{"formula": "CdHg5Te6", "sg": "C2", "xc": "MACE-MPA-0 (machine-learned potential)", "lowest Γ-point phonon frequency excluding acoustic modes (imaginary reported as negative) [cm-1]": 15.59}
{"formula": "Mg2Sn2GeO8", "sg": "C2/m", "xc": "MACE-MPA-0 (machine-learned potential)", "remark": "without LO-TO splitting", "ω_max(Γ) [cm-1]": 692}
{"formula": "tetragonal perovskite barium titanium oxide", "case": "-0.5% biaxial strain in the (100) plane", "xc": "r2SCAN meta-GGA", "strain energy [meV/atom]": 0.458, "average in-plane stress (σxx + σyy)/2 (tensile > 0) [GPa]": -1.166}
{"formula": "V3Sb2Se3", "sg": "P-62m", "xc": "AM05", "mean density of states in a window of roughly ±0.2 eV centred on EF [states/eV per atom]": 0.831, "spin polarization near the Fermi level [%]": 49.01, "largest on-site spin moment [Bohr magnetons]": 1.069}
{"formula": "TiIrCo2", "sg": "P4/mmm", "xc": "DFT (PBEsol)", "mean density of states in a window of roughly ±0.2 eV centred on EF [states/eV per atom]": 1.088, "mean carrier speed at the Fermi energy [10⁵ m/s]": 3.056, "VRH shear modulus G [GPa]": 142.0, "VRH-averaged elastic modulus E [GPa]": 362.2, "stiffness matrix element C11 [GPa]": 387.1, "stiffness matrix element C12 [GPa]": 228.8}
{"formula": "TaTiIr2", "sg": "P4/mmm", "xc": "DFT (PBEsol)", "remark": "without LO-TO splitting", "ω_max(Γ) [cm-1]": 289}
{"formula": "MoCrC2", "sg": "P6_3/mmc", "case": "-3% biaxial strain in the (0001) plane", "xc": "PET-OMat-S (machine-learned potential)", "strain energy [meV/atom]": 34.43, "average in-plane stress (σxx + σyy)/2 (tensile > 0) [GPa]": -20.49}
{"formula": "yttrium orthoaluminate", "sg": "Imma", "xc": "mBJ", "calculated band gap [eV]": 5.6}
{"formula": "hcp ruthenium metal", "sg": "P6_3/mmc", "case": "-1.6% biaxial strain in the (10-10) plane", "xc": "EAM (force field)", "average volume per atom [A^3/atom]": 13, "measured": "unstrained Ru (P63/mmc): volume = 13.57 Å³/atom (diffraction)"}
{"formula": "InBr", "sg": "Cmcm", "xc": "r2SCAN meta-GGA", "hole effective mass mh* harmonically averaged over directions [m₀]": 0.325, "melting temperature [K]": 415.4, "measured": "melting point = 548 K"}
{"formula": "PbGe2C", "sg": "R3m", "case": "+1.6% biaxial strain in the (11-20) plane", "xc": "DFT-LDA", "average volume per atom [A^3/atom]": 20}
{"formula": "Sn2SSe3", "sg": "P-3m1", "case": "P-3m1 order with 12% unlike pairs", "xc": "PET-OMat-S (machine-learned potential)", "remark": "doubtful: it includes the strain energy of another functional's geometry", "formation enthalpy [eV per atom]": -0.3}
{"formula": "Ga3AlP4", "sg": "R3m", "case": "+2.4% biaxial strain in the (0001) plane, other dimensions held", "xc": "GFN1-xTB (tight binding)", "strain energy [meV/atom]": 12.68, "average in-plane stress (σxx + σyy)/2 (tensile > 0) [GPa]": 3.596}
{"formula": "Na2Fe2F7", "sg": "Imm2", "xc": "r2SCAN meta-GGA", "largest on-site spin moment [Bohr magnetons]": 4.150}
{"formula": "CoPdSi2", "sg": "P2_1", "xc": "MACE-MPA-0 (machine-learned potential)", "VRH shear modulus G [GPa]": 55.56, "VRH-averaged elastic modulus E [GPa]": 152.4, "ν (Hill average)": 0.371, "polycrystalline longitudinal sound velocity [km/s]": 6.035, "S-wave velocity of the polycrystalline material [km/s]": 2.732, "ΘD (elastic) [K]": 396.7}
{"formula": "super-tetragonal BFO", "xc": "DFT (PBEsol)", "remark": "not the ground state", "density [g cm⁻³]": 7.935, "nearest-neighbor distance averaged over all atoms [Å]": 1.980, "lattice parameter a [Å]": 3.698, "lattice constant c [Å]": 4.787, "mean distance between the iron site and the 6 closest atoms [Å]": 2.120, "measured": "BiFeO3 (rhombohedral R3c): density = 8.33 g/cm³ (powder, X-ray density, XRD Rietveld)"}
{"formula": "BaCaV2O6", "sg": "P-6m2", "xc": "optB88-vdW", "largest on-site spin moment [Bohr magnetons]": 0.245}
{"formula": "GeSSe", "sg": "Cc", "case": "-3% uniaxial strain along [001]", "xc": "PW91", "calculated band gap [eV]": 1.9}
{"formula": "In2Al3P2As3", "sg": "Imm2", "xc": "PET-MAD-S 1.6 (machine-learned potential)", "bulk modulus [GPa]": 67}
{"formula": "β-quartz germanium oxide", "xc": "SevenNet-l3i5+D3(BJ) (machine-learned potential)", "average volume per atom [A^3/atom]": 17, "measured": "GeO2 (P42/mnm): volume = 9.26 Å³/atom (diffraction)"}
{"formula": "WMoO5", "sg": "Amm2", "case": "+3.6% biaxial strain in the (001) plane", "xc": "SevenNet-0 (machine-learned potential)", "strain energy [meV/atom]": 39.21, "average in-plane stress (σxx + σyy)/2 (tensile > 0) [GPa]": 11.69}
{"formula": "NbSiCSn", "sg": "P3m1", "xc": "rVV10", "mean density of states in a window of roughly ±0.4 eV centred on EF [states/eV per atom]": 0.723}
{"formula": "CaMn2Sb2", "sg": "P-3m1", "case": "at 6 GPa", "xc": "DFT (PBE)", "largest on-site spin moment [Bohr magnetons]": 3.537, "measured": "CaMn2Sb2 (P-3m1) at ambient pressure: ordered moment = 3.46 μB (for Mn, neutron diffraction)"}
{"formula": "PrHg2", "sg": "P6/mmm", "case": "+1.2% shear strain between [1-100] and [0001]", "xc": "DFT (PBE)", "remark": "not the ground state", "nearest-neighbor distance averaged over all atoms [Å]": 3.104, "shortest Pr–X distance (X in the first shell) [Å]": 3.376, "d_max from Pr to its first coordination shell [Å]": 3.432}
{"formula": "AuCuSn2", "sg": "P-3m1", "case": "+1.5% uniaxial strain along [1-100]", "xc": "DFT (PBE)", "avg. transverse strain εT [%]": -0.596}
{"formula": "cubic SrTiO3", "sg": "Pm-3m", "case": "-1% biaxial strain in the (111) plane", "xc": "HSE06 hybrid DFT", "calculated band gap [eV]": 3.2, "measured": "unstrained SrTiO3 (perovskite, Pm-3m): band gap = 3.25 eV (indirect)"}
{"formula": "RhCo2", "sg": "P-6m2", "case": "+2% uniaxial strain along [0001]", "xc": "DFT (PBE)", "lattice parameter a [Å]": 2.603, "lattice constant c [Å]": 25.32, "density [g cm⁻³]": 9.871, "nearest-neighbor distance averaged over all atoms [Å]": 2.535, "shortest Rh–X distance (X in the first shell) [Å]": 2.603, "d_max from Rh to its first coordination shell [Å]": 2.655}
{"formula": "CuPdSn", "sg": "I4/mmm", "xc": "r2SCAN meta-GGA", "remark": "doubtful: it includes the strain energy of another functional's geometry", "formation enthalpy [eV per atom]": -0.2}
{"formula": "LaPd2Si2", "sg": "I4/mmm", "xc": "DFT (PBEsol)", "calculated band gap [eV]": 0.0, "measured": "band gap = 0 eV (a metal, no gap)"}
{"formula": "WNbS3Te", "sg": "P3m1", "xc": "PBE+D3(BJ)", "average volume per atom [A^3/atom]": 19}
{"formula": "Ru7Ir3", "sg": "P3m1", "xc": "r2SCAN meta-GGA", "mean density of states in a window of roughly ±0.2 eV centred on EF [states/eV per atom]": 0.769}
{"formula": "Cd4HgSe5", "sg": "I-4m2", "xc": "r2SCAN meta-GGA", "calculated band gap [eV]": 0.6}